compound & space group & case & theory & remark & result & measured \\
\hline
RbLiMgO2 & C2/m & - & MACE-MPA-0 (machine-learned potential) & - & mean atomic volume 15 Å³ per atom & - \\
B2 PdCu & Pm-3m & (111)-plane biaxial strain: -1.5% & MEAM (force field) & - & mean atomic volume 13 Å³ per atom & unstrained PdCu (Pm-3m): volume 13.34 Å³/atom (diffraction) \\
TiVInC & P-6m2 & - & PBEsol & - & K_0 142 GPa & - \\
Fr2K2OBr2 & I4/mmm & - & optPBE-vdW & - & mean atomic volume 38 Å³ per atom & - \\
CaZn3Te4 & Pm & - & PBEsol+U & doubtful & relative permittivity ε_r (electronic contribution, averaged over directions) 7.672; long-wavelength index of refraction (isotropic average) 2.770 & - \\
beta-cristobalite-type GeO2 & I-42d & +3% biaxial strain in (001), no Poisson relaxation & GLLB-SC & - & calculated band gap E_g 6.9 eV & unstrained GeO2 (rutile, P42/mnm): band gap 4.68 eV \\
Rb2BaThSe4 & P2/m & - & PBEsol & doubtful & directionally averaged hole effective mass (harmonic mean) 0.873 m₀ & - \\
ordered Ga0.25Al0.75P0.75Sb0.25 & Cm & -1% [010] uniaxial strain & PET-OMat-S (machine-learned potential) & - & mean atomic volume 23 Å³ per atom & - \\
Li4CuNBrCl & Imm2 & (010)-plane biaxial strain: +0.5% & r2SCAN & - & maximum first-shell bond length around lithium 1.994 angstrom; lattice strain perpendicular to the (010) planes -0.327 % & - \\
LiMgN3O6 & R3m & - & PBEsol & - & calculated band gap E_g 2.3 eV & - \\
Sb2AlNAs2 & P3m1 & - & r2SCAN & - & calculated band gap E_g 0.0 eV & - \\
InGaMo2O8 & P-3m1 & - & PET-MAD-S 1.6 (machine-learned potential) & - & C44 17.99 GPa; isotropic Poisson ratio (VRH) 0.256; polycrystalline longitudinal sound velocity 4.116 km s⁻¹; transverse acoustic velocity v_T in polycrystalline form 2.357 km s⁻¹; Debye temperature from elastic constants 304.6 K & - \\
Sc3Al3N2O6 & C2/m & - & r2SCAN+D3(BJ)-ATM & - & formation energy from the elements -3.0 eV per atom & - \\
ordered AlSCl0.5Br0.5 & Cm & (010)-plane biaxial strain: +1.2% & r2SCAN+D3(BJ) & - & mean atomic volume 26 Å³ per atom & - \\
CaRu2P2 & Fmmm & - & PBEsol & doubtful: it relaxed to a cell whose proportions differ from the given one's by over 8% & mean atomic volume 16 Å³ per atom & - \\
LaCu4In & F-43m & - & PET-OMat-S (machine-learned potential) & - & K_0 84 GPa & - \\
Mo2SiGe & Pmmm & - & HSE06 & - & lowest zone-center optical phonon frequency (negative if imaginary) -168.8 cm^-1 & - \\
body-centered tetragonal In & - & - & HSE06 & - & density of states within about 0.2 eV of the Fermi energy 0.376 states/eV per atom; average v_F 17.80 10⁵ m/s & - \\
ordered AlAs0.25Sb0.75 & P-4m2 & +1% [100] uniaxial strain & PBEsol & - & lowest zone-center optical phonon frequency (negative if imaginary) 55.56 cm^-1; mean κ_lat (T = 300 K) 26.34 W m⁻¹ K⁻¹; in-plane (⊥ c) lattice thermal conductivity at 300 K 28.46 W m⁻¹ K⁻¹; κ_L,c(300 K) 22.10 W m⁻¹ K⁻¹; direction-averaged lattice contribution to the thermal conductivity at 300 K with every element isotopically pure 26.77 W m⁻¹ K⁻¹ & - \\
SrCd5Se6 & C2/m & - & r2SCAN & - & maximum zone-centre phonon frequency ω_max of the modelled cell 181.4 cm^-1 & - \\
Sc2AlN3 & P-3m1 & - & PET-OMAD-S (machine-learned potential) & - & K_0 221 GPa & - \\
ordered Sn0.25Ge0.75Se0.25Te0.75 & Pm & (001)-plane biaxial strain: -1% & HSE06 & - & calculated band gap E_g 0.5 eV & - \\
BeCu2Br4 & I-42m & - & GFN1-xTB (tight binding) & - & calculated band gap E_g 3.3 eV & - \\
NaAsS2 & R-3m & - & LDA & - & CBM effective mass 0.22 m₀ & - \\
KTlPb2Br6 & R3 & - & SOGGA & - & C13 17.69 GPa; C33 19.92 GPa; C44 7.04 GPa; isotropic Poisson ratio (VRH) 0.393; polycrystalline longitudinal sound velocity 2.280 km s⁻¹; transverse acoustic velocity v_T in polycrystalline form 0.956 km s⁻¹ & - \\
ordered Ta0.5Nb0.5As2 & P1 & - & HSE06 & - & mean atomic volume 18 Å³ per atom & - \\
SrCd2Bi2 & P-3m1 & - & PET-MAD-S 1.6 (machine-learned potential) & - & C44 10.57 GPa; isotropic Poisson ratio (VRH) 0.308; polycrystalline longitudinal sound velocity 2.769 km s⁻¹; transverse acoustic velocity v_T in polycrystalline form 1.459 km s⁻¹; Debye temperature from elastic constants 151.6 K & - \\
SrGaB2S3O3 & P1 & - & SevenNet-0 (machine-learned potential) & doubtful: it relaxed to a cell whose proportions differ from the given one's by over 8% & Hill shear modulus 22.71 GPa; Hill-averaged Young's modulus 59.82 GPa; maximum zone-centre phonon frequency ω_max of the modelled cell 1311 cm^-1; mixing enthalpy with respect to R-3 SrGaB2O6 and R-3 SrGaB2S6 -31.93 meV per atom; isotropic Poisson ratio (VRH) 0.317; polycrystalline longitudinal sound velocity 5.021 km s⁻¹ & - \\
Na2AgTiF7 & Cm & - & PBEsol & - & mean nearest-neighbour (NN) distance of silver for a coordination number of 9 2.725 angstrom; mean nearest-neighbour (NN) distance of sodium for a coordination number of 9 2.643 angstrom & - \\
ZrNbTi2Ge2 & I4mm & - & HSE06 & - & density of states within about 0.4 eV of the Fermi energy 0.602 states/eV per atom; maximum zone-centre phonon frequency ω_max of the modelled cell 367.7 cm^-1; mixing enthalpy with respect to I4/mmm NbTiGe and I4/mmm ZrTiGe -2.257 meV per atom & - \\
Ba2Zn2SiPb & P-6m2 & +1.5% shear deformation between [1-100] and [11-20] & r2SCAN+rVV10 & - & density of states within about 0.2 eV of the Fermi energy 0.276 states/eV per atom; energy difference ΔE with respect to the unstrained lattice 0.716 meV per atom; shear stress σ_s 0.483 GPa & - \\
CuGeBiTe & R3m & - & r2SCAN & without LO-TO splitting & ω_max(Γ) 224 cm^-1 & - \\